Computed values

At the LDA level, GaAsSiTe [P3m1, trigonal] shows a V/N of 25 Å³/atom.

According to LDA, C54 TiSi₂ [Fddd, orthorhombic] (+1.2% axial strain in the [001] direction) has a density of states within about 0.2 eV of the Fermi energy of 0.387 states/eV per atom.

According to r²SCAN+D3(BJ), LaFClI [R3m, rhombohedral] ((0001) biaxial strain, ε = +1.5%) has a calculated band gap of 3.4 eV.

At the HSE level, Zn₈SeTe₇ [P3m1, trigonal] ((10-10) biaxial strain, ε = -3%) shows a V/N of 27 Å³/atom.

At the HSE level, Hf₂N₂Se [C2/m, monoclinic] shows a unit cell dimension a of 3.609 Å, a cell parameter along the c axis of 6.629 Å, a crystal density of 10.30 g/cc, a mean nearest-neighbour (NN) spacing of 2.282 Å and an average distance from Hf to its 4 nearest neighbors of 2.135 Å.

At the r²SCAN+SOC level, CaCu₂Au₃ [P6/mmm, hexagonal] shows an enthalpy of formation of -0.4 eV atom⁻¹.

According to GGA-PBEsol, ScNi₂Si₂ [I4/mmm, tetragonal] (constrained to the EuNi₂Si₂ lattice) has a density of states within about 0.4 eV of the Fermi energy of 0.694 states/eV per atom and a Γ-point frequency of the computational cell's topmost phonon branch of 389.3 cm⁻¹.

In experiments on RbCuO (I4/m), the volume is 22.12 Å³/atom (diffraction). At the r²SCAN level, RbCuO [Cmcm, orthorhombic] shows a V/N of 23 Å³/atom.

At the GGA-PBEsol level, CoNi2Cu [P4/mmm] shows a V/N of 11 Å³/atom.

According to PET-OMAD-S+D3(BJ) (machine-learned potential), YInAl₂N₄ [I-4, tetragonal] has a K_0 of 160 GPa.

At the HSE level, Ag₂GaBSeS₃ [P1, triclinic] shows a V/N of 20 Å³/atom.

Experiment gives AuSn4 (Aea2) a volume of 24.84 Å³/atom (diffraction). According to HSE, η-AuSn₄ [Ccce, orthorhombic] has a V/N of 25 Å³/atom.

At the r²SCAN level, Be₂CdZn₂S₅ [R3m, rhombohedral] (remark: without LO-TO splitting) shows an ω_max(Γ) of 632 cm⁻¹.

At the GGA-PBEsol level, Cd₂HgZnS₄ [P3m1, trigonal] shows an enthalpy of formation of -0.6 eV atom⁻¹.

At the r²SCAN+rVV10 level, CrTiCN [R3m, rhombohedral] (under 7.5 GPa) shows a V/N of 9 Å³/atom.

According to GGA-PBEsol, Cd₂ZnSeTe₂ [Cm, monoclinic] has a V/N of 30 Å³/atom.

At the r²SCAN+SOC level, LaPtPb₃ [I4mm, tetragonal] shows an enthalpy of formation of -0.4 eV atom⁻¹.

According to optPBE-vdW, SrMg₂H₆ [P-31m, trigonal] has a K_0 of 38 GPa.

At the GGA-PBEsol level, CsKAs₂O₄ [C2, monoclinic] (constrained to the CsKSb₂O₄ lattice) (remark: without LO-TO splitting) shows an ω_max(Γ) of 681 cm⁻¹.

According to GFN1-xTB (tight binding), Ga3BP4 [P-4m2] (+1.5% biaxial strain in the (001) plane) (remark: without LO-TO splitting) has an ω_max(Γ) of 568 cm⁻¹.

According to GGA-PBEsol, CaYRh4 [F-43m] has a density of states within about 0.4 eV of the Fermi energy of 0.857 states/eV per atom, a modulus of rigidity (Hill average) of 65.66 GPa, a modulus of elasticity (Hill average) of 173.0 GPa, a stiffness matrix element C11 of 225.5 GPa, a stiffness matrix element C12 of 124.7 GPa and a stiffness matrix element C44 of 78.32 GPa.

According to PET-OMat-S (machine-learned potential), Re₃Ga [Fm-3m, cubic] has a K_0 of 286 GPa.

According to GGA-PBEsol, Cs4Pt2S2TeSe [Cm] (remark: without LO-TO splitting) has an ω_max(Γ) of 310 cm⁻¹.

At the LDA level, Ti₃TaNb₂Mn₃Ru₃ [Cmm2, orthorhombic] shows a density of states within about 0.4 eV of the Fermi energy of 0.407 states/eV per atom.

According to LDA, In₂Al₅P₃As₄ [R3m, rhombohedral] (-3% axial strain in the [0001] direction) has an elastic strain energy of 8.381 meV/atom and an applied uniaxial stress (σ > 0 for tension) of -3.907 GPa.

According to HISS, alpha-FeSi₂ (ε_biax = -2.4% in the (001) plane, all other strains zero) (remark: without LO-TO splitting) has an ω_max(Γ) of 622 cm⁻¹.

According to GGA-PBEsol, Ba2Ag3Ga [Pmm2] has a density of states within about 0.2 eV of the Fermi energy of 0.615 states/eV per atom, a modulus of rigidity (Hill average) of 14.17 GPa, a modulus of elasticity (Hill average) of 37.84 GPa, a VRH Poisson's ratio of 0.335, a longitudinal sound speed in the polycrystalline material of 2.932 km s⁻¹ and a transverse acoustic velocity v_T in polycrystalline form of 1.461 km s⁻¹.

According to r²SCAN, MgSi [P2₁/m, monoclinic] has a unit cell dimension a of 4.428 Å, a unit-cell parameter b of 3.621 Å, a cell parameter along the c axis of 5.120 Å, a crystal density of 2.284 g/cc, a mean nearest-neighbour (NN) spacing of 2.536 Å and a β angle of the conventional unit cell of 111.9 degrees.

At the r²SCAN level, WRu4Al3 [I4/mmm] (-2.25% uniaxial strain along [100]) shows a density of states within about 0.2 eV of the Fermi energy of 0.288 states/eV per atom and an applied uniaxial stress (σ > 0 for tension) of -8.142 GPa.

According to PET-OMat-S (machine-learned potential), LaMg6In2 [P4/mmm] has a K_0 of 40 GPa.

At the PET-MAD-S 1.6 (machine-learned potential) level, AgIn₂BiS₂ [I-4m2, tetragonal] shows a K_0 of 47 GPa.

At the r²SCAN level, RbAgO2 [C2/c] shows a lowest zone-center optical phonon frequency (negative if imaginary) of 67.19 cm⁻¹, a mean electronic dielectric constant ε_∞ of 3.647 and a n_∞ (orientational average) of 1.910.